At the GGA-PBEsol level, the (111) surface of PrNiSi2 in Cmcm (no spin) shows a work function of 4.00 eV.
According to r²SCAN, SmZnGe in P63/mmc has a bulk modulus of 84 GPa.
According to GGA-PBEsol, Hf5Al2C3 in R-3m has a volume of 15.5 Å³/atom.
At the r²SCAN level, α′-gallium sesquisulfide in Cc shows an electronic permittivity by r2SCAN of 5.57. Experimentally, Ga2S3 (γ, F-43m) has an electronic permittivity of 5.8 (298 K, infrared reflectivity).
At the r2SCAN+rVV10 level, K2AgTaS4 in Fddd shows a density of 3.81 g/cm³, an energy above competing phases of -4 meV/atom and a cohesive energy of 4.39 eV/atom.
At the r2SCAN+rVV10 level, NaPrTe2 in R-3m shows a density of 5.19 g/cm³ and an energy above competing phases of -69 meV/atom.
According to r2SCAN+rVV10, Li3Au in Fm-3m has a volume of 15.1 Å³/atom. Experimentally, Li3Au (Fm-3m) has a volume of 15.64 Å³/atom (diffraction).
According to derived from HSE06, and from the study of self-trapping (r2SCAN, with the carrier's self-interaction removed), with any spin-orbit correction, erbium(III) selenite in P-1 (remark: 4f levels left out) has a calculated band gap, with any spin-orbit shift, less the depth of the self-trapped hole's level of 3.73 eV.
According to GGA-PBEsol, LiSr7Al16Si16O64 in P1 has a magnetic moment of 0.00 μB/atom.
At the r²SCAN level, YSi3 in Cmcm shows a mean energy of a set of vacancies of 1.59 eV.
At the r²SCAN level, Co4Ga3Ge in Im-3m (no spin) shows a volume of 11.5 Å³/atom.
According to r²SCAN, quadruple perovskite SrCu3Fe4O12 has a largest atomic moment of 3.16 μB, a magnetisation of 0.79 T, a size of the spin polarisation at Fermi level of 77 % and a lead of parallel spins over the best other order of 29 meV per magnetic atom.